{"formula": "Al4Si4C7", "sg": "R-3m", "case": "temperature: 300", "xc": "DFT-r2SCAN", "largest principal value of the r2SCAN BTE lattice thermal conductivity tensor at room temperature [W m⁻¹ K⁻¹]": 83.05, "mean κ_lat at room temperature with no phonon–isotope scattering (r2SCAN phonon BTE) [W m⁻¹ K⁻¹]": 71.37, "four-phonon contribution to the total scattering rate of heat-carrying phonons at room temperature (BTE, r2SCAN) [%]": 4.1, "cutoff MFP giving half of the total lattice thermal conductivity at room temperature by the BTE with the r2SCAN meta-GGA [nm]": 109.9, "κL along a at room temperature (BTE, r2SCAN) [W m⁻¹ K⁻¹]": 83.05, "b-axis lattice thermal conductivity at room temperature from the Boltzmann transport equation with r2SCAN [W m⁻¹ K⁻¹]": 83.05}
{"formula": "Bi4CuRh4SnIr3Te3Se8", "sg": "R3", "case": "temperature: 300", "xc": "r2SCAN+rVV10", "largest principal value of the r2SCAN BTE lattice thermal conductivity tensor at room temperature [W m⁻¹ K⁻¹]": 2.83, "mean κ_lat at room temperature with no phonon–isotope scattering (r2SCAN phonon BTE) [W m⁻¹ K⁻¹]": 2.45, "four-phonon contribution to the total scattering rate of heat-carrying phonons at room temperature (BTE, r2SCAN) [%]": 16.4, "cutoff MFP giving half of the total lattice thermal conductivity at room temperature by the BTE with the r2SCAN meta-GGA [nm]": 67.8, "κL along a at room temperature (BTE, r2SCAN) [W m⁻¹ K⁻¹]": 2.24, "b-axis lattice thermal conductivity at room temperature from the Boltzmann transport equation with r2SCAN [W m⁻¹ K⁻¹]": 2.24}
{"formula": "Ga4SnO8", "sg": "C2/m", "case": "temperature: 300", "xc": "DFT-r2SCAN", "largest principal value of the r2SCAN BTE lattice thermal conductivity tensor at room temperature [W m⁻¹ K⁻¹]": 20.09, "mean κ_lat at room temperature with no phonon–isotope scattering (r2SCAN phonon BTE) [W m⁻¹ K⁻¹]": 13.74, "four-phonon contribution to the total scattering rate of heat-carrying phonons at room temperature (BTE, r2SCAN) [%]": 5.0, "cutoff MFP giving half of the total lattice thermal conductivity at room temperature by the BTE with the r2SCAN meta-GGA [nm]": 53.6, "κL along a at room temperature (BTE, r2SCAN) [W m⁻¹ K⁻¹]": 8.71, "b-axis lattice thermal conductivity at room temperature from the Boltzmann transport equation with r2SCAN [W m⁻¹ K⁻¹]": 20.09}
{"formula": "LiAl2PS2", "sg": "I-4m2", "case": "temperature: 300", "xc": "DFT-r2SCAN", "largest principal value of the r2SCAN BTE lattice thermal conductivity tensor at room temperature [W m⁻¹ K⁻¹]": 51.07, "mean κ_lat at room temperature with no phonon–isotope scattering (r2SCAN phonon BTE) [W m⁻¹ K⁻¹]": 40.06, "four-phonon contribution to the total scattering rate of heat-carrying phonons at room temperature (BTE, r2SCAN) [%]": 10.7, "cutoff MFP giving half of the total lattice thermal conductivity at room temperature by the BTE with the r2SCAN meta-GGA [nm]": 120.5, "κL along a at room temperature (BTE, r2SCAN) [W m⁻¹ K⁻¹]": 51.07, "b-axis lattice thermal conductivity at room temperature from the Boltzmann transport equation with r2SCAN [W m⁻¹ K⁻¹]": 51.07}
{"formula": "SnAs2", "sg": "Pbam", "case": "temperature: 300", "xc": "r2SCAN+rVV10", "largest principal value of the r2SCAN BTE lattice thermal conductivity tensor at room temperature [W m⁻¹ K⁻¹]": 16.68, "mean κ_lat at room temperature with no phonon–isotope scattering (r2SCAN phonon BTE) [W m⁻¹ K⁻¹]": 7.07, "four-phonon contribution to the total scattering rate of heat-carrying phonons at room temperature (BTE, r2SCAN) [%]": 8.5, "cutoff MFP giving half of the total lattice thermal conductivity at room temperature by the BTE with the r2SCAN meta-GGA [nm]": 49.5, "κL along a at room temperature (BTE, r2SCAN) [W m⁻¹ K⁻¹]": 1.20, "b-axis lattice thermal conductivity at room temperature from the Boltzmann transport equation with r2SCAN [W m⁻¹ K⁻¹]": 2.56}
{"formula": "CaGe(BO3)2", "sg": "R-3", "case": "temperature: 300", "xc": "DFT-r2SCAN", "largest principal value of the r2SCAN BTE lattice thermal conductivity tensor at room temperature [W m⁻¹ K⁻¹]": 15.57, "mean κ_lat at room temperature with no phonon–isotope scattering (r2SCAN phonon BTE) [W m⁻¹ K⁻¹]": 13.56, "four-phonon contribution to the total scattering rate of heat-carrying phonons at room temperature (BTE, r2SCAN) [%]": 3.6, "cutoff MFP giving half of the total lattice thermal conductivity at room temperature by the BTE with the r2SCAN meta-GGA [nm]": 49.2, "κL along a at room temperature (BTE, r2SCAN) [W m⁻¹ K⁻¹]": 15.57, "b-axis lattice thermal conductivity at room temperature from the Boltzmann transport equation with r2SCAN [W m⁻¹ K⁻¹]": 15.57}
{"formula": "wurtzite GeC", "sg": "P63mc", "case": "temperature: 300", "xc": "DFT-r2SCAN", "largest principal value of the r2SCAN BTE lattice thermal conductivity tensor at room temperature [W m⁻¹ K⁻¹]": 241.54, "mean κ_lat at room temperature with no phonon–isotope scattering (r2SCAN phonon BTE) [W m⁻¹ K⁻¹]": 935.16, "four-phonon contribution to the total scattering rate of heat-carrying phonons at room temperature (BTE, r2SCAN) [%]": 1.8, "cutoff MFP giving half of the total lattice thermal conductivity at room temperature by the BTE with the r2SCAN meta-GGA [nm]": 398.2, "κL along a at room temperature (BTE, r2SCAN) [W m⁻¹ K⁻¹]": 241.54, "b-axis lattice thermal conductivity at room temperature from the Boltzmann transport equation with r2SCAN [W m⁻¹ K⁻¹]": 241.54}
{"formula": "ZnBe2O3", "sg": "Imm2", "case": "temperature: 300", "xc": "DFT-r2SCAN", "largest principal value of the r2SCAN BTE lattice thermal conductivity tensor at room temperature [W m⁻¹ K⁻¹]": 53.18, "mean κ_lat at room temperature with no phonon–isotope scattering (r2SCAN phonon BTE) [W m⁻¹ K⁻¹]": 45.36, "four-phonon contribution to the total scattering rate of heat-carrying phonons at room temperature (BTE, r2SCAN) [%]": 3.9, "cutoff MFP giving half of the total lattice thermal conductivity at room temperature by the BTE with the r2SCAN meta-GGA [nm]": 147.1, "κL along a at room temperature (BTE, r2SCAN) [W m⁻¹ K⁻¹]": 37.92, "b-axis lattice thermal conductivity at room temperature from the Boltzmann transport equation with r2SCAN [W m⁻¹ K⁻¹]": 53.18}
{"formula": "BaAgScTe3", "sg": "Pnma", "case": "temperature: 300", "xc": "DFT-r2SCAN", "largest principal value of the r2SCAN BTE lattice thermal conductivity tensor at room temperature [W m⁻¹ K⁻¹]": 1.60, "mean κ_lat at room temperature with no phonon–isotope scattering (r2SCAN phonon BTE) [W m⁻¹ K⁻¹]": 1.03, "four-phonon contribution to the total scattering rate of heat-carrying phonons at room temperature (BTE, r2SCAN) [%]": 8.8, "cutoff MFP giving half of the total lattice thermal conductivity at room temperature by the BTE with the r2SCAN meta-GGA [nm]": 21.7, "κL along a at room temperature (BTE, r2SCAN) [W m⁻¹ K⁻¹]": 0.67, "b-axis lattice thermal conductivity at room temperature from the Boltzmann transport equation with r2SCAN [W m⁻¹ K⁻¹]": 1.60}
{"formula": "LuInO3", "sg": "R-3", "case": "temperature: 300", "xc": "DFT-r2SCAN", "largest principal value of the r2SCAN BTE lattice thermal conductivity tensor at room temperature [W m⁻¹ K⁻¹]": 11.78, "mean κ_lat at room temperature with no phonon–isotope scattering (r2SCAN phonon BTE) [W m⁻¹ K⁻¹]": 11.61, "four-phonon contribution to the total scattering rate of heat-carrying phonons at room temperature (BTE, r2SCAN) [%]": 3.9, "cutoff MFP giving half of the total lattice thermal conductivity at room temperature by the BTE with the r2SCAN meta-GGA [nm]": 142.4, "κL along a at room temperature (BTE, r2SCAN) [W m⁻¹ K⁻¹]": 11.78, "b-axis lattice thermal conductivity at room temperature from the Boltzmann transport equation with r2SCAN [W m⁻¹ K⁻¹]": 11.78}
{"formula": "perovskite KTaO3", "case": "temperature: 300", "xc": "DFT-r2SCAN", "largest principal value of the r2SCAN BTE lattice thermal conductivity tensor at room temperature [W m⁻¹ K⁻¹]": 10.51, "mean κ_lat at room temperature with no phonon–isotope scattering (r2SCAN phonon BTE) [W m⁻¹ K⁻¹]": 10.56, "four-phonon contribution to the total scattering rate of heat-carrying phonons at room temperature (BTE, r2SCAN) [%]": 24.3, "cutoff MFP giving half of the total lattice thermal conductivity at room temperature by the BTE with the r2SCAN meta-GGA [nm]": 6.8, "κL along a at room temperature (BTE, r2SCAN) [W m⁻¹ K⁻¹]": 10.51, "b-axis lattice thermal conductivity at room temperature from the Boltzmann transport equation with r2SCAN [W m⁻¹ K⁻¹]": 10.51, "experiment": "thermal conductivity 13.1 W/(m K) (300 K)"}
{"formula": "Sr2PtAs2", "sg": "Cmc21", "case": "temperature: 300", "xc": "r2SCAN+rVV10", "largest principal value of the r2SCAN BTE lattice thermal conductivity tensor at room temperature [W m⁻¹ K⁻¹]": 4.94, "mean κ_lat at room temperature with no phonon–isotope scattering (r2SCAN phonon BTE) [W m⁻¹ K⁻¹]": 3.00, "four-phonon contribution to the total scattering rate of heat-carrying phonons at room temperature (BTE, r2SCAN) [%]": 5.6, "cutoff MFP giving half of the total lattice thermal conductivity at room temperature by the BTE with the r2SCAN meta-GGA [nm]": 24.2, "κL along a at room temperature (BTE, r2SCAN) [W m⁻¹ K⁻¹]": 4.94, "b-axis lattice thermal conductivity at room temperature from the Boltzmann transport equation with r2SCAN [W m⁻¹ K⁻¹]": 2.28}
{"formula": "AlWO4", "sg": "C2/m", "case": "temperature: 300", "xc": "DFT-r2SCAN", "largest principal value of the r2SCAN BTE lattice thermal conductivity tensor at room temperature [W m⁻¹ K⁻¹]": 47.13, "mean κ_lat at room temperature with no phonon–isotope scattering (r2SCAN phonon BTE) [W m⁻¹ K⁻¹]": 34.22, "four-phonon contribution to the total scattering rate of heat-carrying phonons at room temperature (BTE, r2SCAN) [%]": 2.5, "cutoff MFP giving half of the total lattice thermal conductivity at room temperature by the BTE with the r2SCAN meta-GGA [nm]": 75.4, "κL along a at room temperature (BTE, r2SCAN) [W m⁻¹ K⁻¹]": 26.18, "b-axis lattice thermal conductivity at room temperature from the Boltzmann transport equation with r2SCAN [W m⁻¹ K⁻¹]": 47.13}
{"formula": "Cs4TlPb2BiO6", "sg": "P21", "case": "temperature: 300", "xc": "DFT-r2SCAN", "largest principal value of the r2SCAN BTE lattice thermal conductivity tensor at room temperature [W m⁻¹ K⁻¹]": 0.66, "mean κ_lat at room temperature with no phonon–isotope scattering (r2SCAN phonon BTE) [W m⁻¹ K⁻¹]": 0.59, "four-phonon contribution to the total scattering rate of heat-carrying phonons at room temperature (BTE, r2SCAN) [%]": 16.3, "cutoff MFP giving half of the total lattice thermal conductivity at room temperature by the BTE with the r2SCAN meta-GGA [nm]": 20.0, "κL along a at room temperature (BTE, r2SCAN) [W m⁻¹ K⁻¹]": 0.59, "b-axis lattice thermal conductivity at room temperature from the Boltzmann transport equation with r2SCAN [W m⁻¹ K⁻¹]": 0.66}
{"formula": "SmHfZr4GeNbO16", "sg": "P1", "xc": "DFT-r2SCAN", "largest principal value of the r2SCAN BTE lattice thermal conductivity tensor at room temperature [W m⁻¹ K⁻¹]": 2.62}
{"formula": "antifluorite Mg2Sn", "sg": "Fm-3m", "case": "temperature: 300", "xc": "r2SCAN+rVV10", "largest principal value of the r2SCAN BTE lattice thermal conductivity tensor at room temperature [W m⁻¹ K⁻¹]": 8.64, "mean κ_lat at room temperature with no phonon–isotope scattering (r2SCAN phonon BTE) [W m⁻¹ K⁻¹]": 9.20, "four-phonon contribution to the total scattering rate of heat-carrying phonons at room temperature (BTE, r2SCAN) [%]": 6.7, "cutoff MFP giving half of the total lattice thermal conductivity at room temperature by the BTE with the r2SCAN meta-GGA [nm]": 34.3, "κL along a at room temperature (BTE, r2SCAN) [W m⁻¹ K⁻¹]": 8.64, "b-axis lattice thermal conductivity at room temperature from the Boltzmann transport equation with r2SCAN [W m⁻¹ K⁻¹]": 8.64, "experiment": "thermal conductivity 9.2 W/(m K) (antifluorite, 300 K)"}